Calculated properties

compound; space group; system; experiment; theory; remark; highest Γ-point phonon frequency [cm-1]
rhombohedral ZrMoN2; R-3m, No. 166; -; -; PET-OMAD-S (machine-learned potential); without LO-TO splitting; 558
SrHfP6; Cm; -; -; PET-MAD-S 1.6 (machine-learned potential); without LO-TO splitting; 456
tetragonal RuO2; P4_2/mnm, No. 136; -; highest zone-centre phonon 716 cm⁻¹ (rutile, single crystal, B2g, highest of Raman-active modes only, Raman scattering); optB88-vdW; without LO-TO splitting; 697
orthorhombic KYPdO3; Imm2, No. 44; -; -; PET-OMAD-S (machine-learned potential); without LO-TO splitting; 626
TaMn2 Laves phase; -; -0.8% isotropic strain within the (0001) plane; -; GGA-PBEsol; without LO-TO splitting; 331
dhcp Al; -; at p = 6 GPa; -; MEAM (force field); without LO-TO splitting; 353
wurtzite CuCl; P6_3mc, No. 186; uniaxially strained by +1.6% along [1-100]; unstrained CuCl (F-43m): highest zone-centre phonon 173 cm⁻¹ (single crystal, 80 K, Raman); PET-OMAD-S+D3(BJ) (machine-learned potential); without LO-TO splitting; 292
ZnO; F-43m; +1.5% uniaxial strain along [111]; ZnO (P63mc): highest zone-centre phonon 552 cm⁻¹ (the silent B1 mode, at 10 K, by inelastic neutron scattering, on a single crystal); GGA-PBEsol; without LO-TO splitting; 382
SnGeSSe3; -; 2D form; -; GGA-PBEsol; without LO-TO splitting; 324
trigonal Sn3SeTe2; P-3m1, No. 164; -1.2% isotropic strain within the (0001) plane; -; GGA-PBE; without LO-TO splitting; 140
tetragonal WGeSi; I4mm, No. 107; -; -; PET-OMAD-S (machine-learned potential); without LO-TO splitting; 355
cubic Ta2MoOs; Fm-3m, No. 225; +3% biaxial (001) strain at constant perpendicular cell length; -; SevenNet-l3i5 (machine-learned potential); without LO-TO splitting; 117
CdZnTe2; P3m1; +0.75% biaxial strain in the (0001) plane; -; GGA-PBE; without LO-TO splitting; 164
monoclinic GeSi2; C2/m, No. 12; +1.5% isotropic strain within the (001) plane; -; GFN1-xTB (tight binding); without LO-TO splitting; 417
2H-SnS2; -; -1% isotropic strain within the (0001) plane; unstrained SnS2 (P-3m1): highest zone-centre phonon 339 cm⁻¹ (single crystal, room-temperature far-infrared reflectivity); PBE+D3(BJ); without LO-TO splitting; 339
tetragonal ordered Cd0.5Hg0.5I2; P-4m2, No. 115; -1.5% isotropic strain within the (001) plane; -; PBE+D3; without LO-TO splitting; 169